{"formula": "monoclinic Mo3O9·H2O", "sg": "Cm, no. 8", "xc": "r²SCAN+rVV10", "volume [Å³/atom]": 11.8}
{"formula": "cubic GaSrCsH6", "sg": "F-43m, no. 216", "xc": "r²SCAN+rVV10", "volume [Å³/atom]": 16.5}
{"formula": "trigonal NbTaBaO6", "sg": "P-3, no. 147", "xc": "DFT (PBEsol)", "volume [Å³/atom]": 15.4}
{"formula": "trigonal BiTe2", "sg": "P-3m1, no. 164", "xc": "r2SCAN meta-GGA", "volume [Å³/atom]": 33.9}
{"formula": "monoclinic Bi2PbO5", "sg": "C2/c, no. 15", "xc": "DFT (PBE)", "volume [Å³/atom]": 17.4}
{"formula": "hexagonal Mg2KF5", "sg": "P-62m, no. 189", "xc": "r2SCAN meta-GGA", "volume [Å³/atom]": 13.9}
{"formula": "Bi2AlReO8", "sg": "Pm", "xc": "r2SCAN meta-GGA", "volume [Å³/atom]": 16.3}
{"formula": "hexagonal TiLuB4", "sg": "P6/mmm, no. 191", "xc": "r2SCAN meta-GGA", "volume [Å³/atom]": 9.7}
{"formula": "rock-salt HfC", "sg": "Fm-3m, no. 225", "xc": "r²SCAN+rVV10", "volume [Å³/atom]": 12.4}
{"formula": "tetragonal ordered Ba0.25Ca0.75Hg", "sg": "P4/mmm, no. 123", "xc": "r2SCAN meta-GGA", "volume [Å³/atom]": 28.6}
{"formula": "orthorhombic Be2BaB2N4", "sg": "Amm2, no. 38", "xc": "r2SCAN meta-GGA", "volume [Å³/atom]": 13.9}
{"formula": "trigonal CuTi3C2", "sg": "P-3m1, no. 164", "xc": "r2SCAN meta-GGA", "volume [Å³/atom]": 12.0}
{"formula": "orthorhombic WK2Se4", "sg": "Pnma, no. 62", "xc": "r²SCAN+rVV10", "volume [Å³/atom]": 30.8}
{"formula": "orthorhombic Cu3NiY4Si4", "sg": "Pmm2, no. 25", "xc": "r2SCAN meta-GGA", "volume [Å³/atom]": 18.6}
{"formula": "antifluorite Mg2C", "xc": "r2SCAN meta-GGA", "volume [Å³/atom]": 13.3}
{"formula": "α-TeO2", "sg": "P41212", "xc": "r²SCAN+D4", "volume [Å³/atom]": 14.7, "observed": "volume 14.70 Å³/atom (diffraction)"}
{"formula": "Sn3SeS2", "sg": "P3", "xc": "r2SCAN meta-GGA", "volume [Å³/atom]": 28.6}
{"formula": "hexagonal SnHgK", "sg": "P63/mmc, no. 194", "xc": "r²SCAN+rVV10", "volume [Å³/atom]": 33.3}
{"formula": "BaCdOS", "sg": "P63mc", "xc": "r2SCAN meta-GGA", "volume [Å³/atom]": 23.9}
{"formula": "trigonal Mo3LaLiO8", "sg": "P3m1, no. 156", "xc": "DFT-LDA", "volume [Å³/atom]": 11.8}
{"formula": "CaAlGe", "sg": "P-6m2", "xc": "r2SCAN meta-GGA", "volume [Å³/atom]": 22.9}
{"formula": "orthorhombic Bi2PbS4", "sg": "Imma, no. 74", "xc": "r²SCAN+rVV10", "volume [Å³/atom]": 27.3, "observed": "Bi2PbS4 (Pnma): volume 25.03 Å³/atom (diffraction)"}
{"formula": "trigonal Sr2N", "sg": "P-3m1, no. 164", "xc": "DFT (PBEsol)", "volume [Å³/atom]": 28.6}
{"formula": "tetragonal NbHfTe", "sg": "P4/nmm, no. 129", "xc": "optB88-vdW", "volume [Å³/atom]": 23.4}
{"formula": "orthorhombic BeBF5", "sg": "I212121, no. 24", "xc": "r²SCAN+rVV10", "volume [Å³/atom]": 12.9}
{"formula": "Cu3AlO2", "sg": "P-3m1", "xc": "rev-vdW-DF2", "volume [Å³/atom]": 10.8}
{"formula": "tetragonal LiKS", "sg": "P4/nmm, no. 129", "xc": "r2SCAN meta-GGA", "volume [Å³/atom]": 21.5}
{"formula": "L12 TaRh3", "sg": "Pm-3m", "xc": "DFT-LDA", "volume [Å³/atom]": 13.9, "observed": "volume 14.38 Å³/atom (diffraction)"}
{"formula": "hexagonal CuMo2B3", "sg": "P-6m2, no. 187", "xc": "r2SCAN meta-GGA", "volume [Å³/atom]": 9.8}
{"formula": "K3AsI", "sg": "P-6m2", "case": "no spin", "xc": "r²SCAN+rVV10", "volume [Å³/atom]": 41.2}
{"formula": "orthorhombic CdBiCsSeS2", "sg": "Cmcm, no. 63", "xc": "r²SCAN+rVV10", "volume [Å³/atom]": 30.6}
{"formula": "rhombohedral WNbLiO6", "sg": "R3, no. 146", "xc": "HSE06 hybrid DFT", "volume [Å³/atom]": 11.7, "observed": "WNbLiO6 (P-421m): volume 11.29 Å³/atom (diffraction)"}